| Crystal | Symmetry | Functional | Result | experimental value |
|---|---|---|---|---|
| Zr₅Sn₃ | P6₃/mcm | r²SCAN+rVV10 | lattice parameter along the a axis 8.496 Å; unit-cell edge length c 5.773 Å | a = 8.461 Å (Mn5Si3 type) |
| fluorite CaF₂ | - | HSEsol | lattice parameter along the a axis 5.399 Å | a = 5.463 Å (fluorite type) |
| GdC₂ | I4/mmm | DFT (PBEsol) | lattice parameter along the a axis 3.670 Å; unit-cell edge length c 6.214 Å | a = 3.718, c = 6.275 Å (diffraction) |
| cubic BaSnO3 | Pm-3m | optB88-vdW | lattice parameter along the a axis 4.159 Å | a = 4.109 Å (cubic perovskite) |
| B1 LaS | - | r2SCAN meta-GGA | lattice parameter along the a axis 5.895 Å | a = 5.855 Å |
| BaSO₄ | Pnma | r²SCANh | lattice parameter along the a axis 8.886 Å; cell parameter along the b axis 5.450 Å; unit-cell edge length c 7.162 Å | a = 8.88 Å (oP24, on the paper's own axes) |
| CsCl-type RuGa | - | DFT (PBEsol) | lattice parameter along the a axis 2.991 Å | a = 3.01 Å (diffraction) |
| L10 PtHg | - | revPBE+D3 | lattice parameter along the a axis 2.970 Å; unit-cell edge length c 3.878 Å | a = 2.971, c = 3.825 Å (diffraction) |
| Ca₂InNbO₆ | P2₁/c | PBE+D3 | lattice parameter along the a axis 5.516 Å; cell parameter along the b axis 5.736 Å; unit-cell edge length c 9.673 Å; angle between the a and c axes 124.94 deg | - |
| huebnerite MnWO₄ | - | DFT (PBEsol) | lattice parameter along the a axis 4.706 Å; cell parameter along the b axis 5.696 Å; unit-cell edge length c 4.963 Å; angle between the a and c axes 91.07 deg | a = 4.83, b = 5.76, c = 4.998 Å (300 K, neutron powder diffraction, on the paper's own axes) |
| TaCl5 | C2/m | PBE+D3 | lattice parameter along the a axis 18.494 Å; cell parameter along the b axis 17.908 Å; unit-cell edge length c 5.876 Å; angle between the a and c axes 90.57 deg | - |
| Li2CdGeS4 | Pmn21 | RPBE | lattice parameter along the a axis 7.943 Å; cell parameter along the b axis 7.026 Å; unit-cell edge length c 6.548 Å | a = 7.737, b = 6.85, c = 6.369 Å (single crystal, 295 K, single-crystal X-ray diffraction, on the paper's own axes) |
| trigonal Te | P3121 | r2SCAN meta-GGA | lattice parameter along the a axis 4.622 Å; unit-cell edge length c 5.906 Å | a = 4.457, c = 5.927 Å (hexagonal) |
| Ag₃PO₄ | P4̄3n | r²SCAN0 | lattice parameter along the a axis 6.008 Å | a = 6.01 Å (H2_1, diffraction) |
| HoFeO₃ | Pnma | PBE0 | lattice parameter along the a axis 5.571 Å; cell parameter along the b axis 7.588 Å; unit-cell edge length c 5.247 Å | a = 5.283, b = 5.591, c = 7.61 Å (orthorhombic GdFeO3-type perovskite, 300 K, Pbnm setting, powder XRD, on the paper's own axes) |
| NaCl-type LaN | - | PBE+D3 | lattice parameter along the a axis 5.269 Å | a = 5.3 Å (NaCl type) |
| Ca2N | R-3m | rVV10 | lattice parameter along the a axis 3.603 Å; unit-cell edge length c 19.004 Å | a = 3.62 Å |
| B2 ScRh | Pm3̄m | r²SCANh | lattice parameter along the a axis 3.204 Å | a = 3.206 Å (CsCl type) |
| α-SnS | Pnma | rev-vdW-DF2 | lattice parameter along the a axis 11.291 Å; cell parameter along the b axis 4.018 Å; unit-cell edge length c 4.341 Å | a = 11.4, b = 4.091, c = 4.21 Å (diffraction, on the paper's own axes) |
| beta-pyrochlore KOs₂O₆ | - | AM05 | lattice parameter along the a axis 10.107 Å | a = 10.101 Å (cubic beta-pyrochlore, X-ray diffraction) |
| TbInO₃ | P6₃cm | HSE06 hybrid DFT | lattice parameter along the a axis 6.310 Å; unit-cell edge length c 12.259 Å | a = 6.309, c = 12.307 Å (273 K, diffraction) |
| B2 HoRh | - | B3LYP | lattice parameter along the a axis 3.428 Å | a = 3.377 Å (diffraction) |
| monticellite (CaMgSiO4) | Pnma | optB86b-vdW | lattice parameter along the a axis 11.086 Å; cell parameter along the b axis 6.379 Å; unit-cell edge length c 4.840 Å | a = 11.105, b = 6.381, c = 4.821 Å (diffraction, on the paper's own axes) |
| Cs₂CdGe₃Se₈ | P2₁2₁2₁ | r2SCAN meta-GGA | lattice parameter along the a axis 7.804 Å; cell parameter along the b axis 13.164 Å; unit-cell edge length c 18.044 Å | a = 7.705, b = 12.682, c = 17.821 Å (293 K, diffraction, on the paper's own axes) |
| NH4Cl | P-43m | SCAN | lattice parameter along the a axis 3.811 Å | - |
| NaH₃Se₂O₆ | P2₁/c | DFT (PBE) | lattice parameter along the a axis 5.894 Å; cell parameter along the b axis 5.148 Å; unit-cell edge length c 11.733 Å; angle between the a and c axes 117.66 deg | - |
| delta-NbNi₃ | - | vdW-DF-cx | lattice parameter along the a axis 4.206 Å; cell parameter along the b axis 5.057 Å; unit-cell edge length c 4.504 Å | a = 4.26, b = 5.116, c = 4.565 Å (diffraction, on the paper's own axes) |
| Re₂O₇ | P2₁2₁2₁ | r2SCAN meta-GGA | lattice parameter along the a axis 5.472 Å; cell parameter along the b axis 12.578 Å; unit-cell edge length c 15.384 Å | a = 5.448, b = 12.508, c = 15.196 Å (diffraction, on the paper's own axes) |
| α-MoSi2 | I4/mmm | HSE06 hybrid DFT | lattice parameter along the a axis 3.188 Å; unit-cell edge length c 7.803 Å | a = 3.202 Å (C11b) |
| EuGa₂Se₄ | Fddd | DFT (PBE) | lattice parameter along the a axis 12.923 Å; cell parameter along the b axis 21.511 Å; unit-cell edge length c 21.785 Å | a = 12.736, b = 21.336, c = 21.579 Å (diffraction, on the paper's own axes) |
| TlAsS₂ | P2₁/c | DFT (PBEsol) | lattice parameter along the a axis 6.046 Å; cell parameter along the b axis 11.251 Å; unit-cell edge length c 12.129 Å; angle between the a and c axes 104.64 deg | - |
| Pd₂ZrSn | Fm3̄m | HSEsol | lattice parameter along the a axis 6.524 Å | a = 6.561 Å (cubic MnCu2Al-type full Heusler, 300 K, powder XRD) |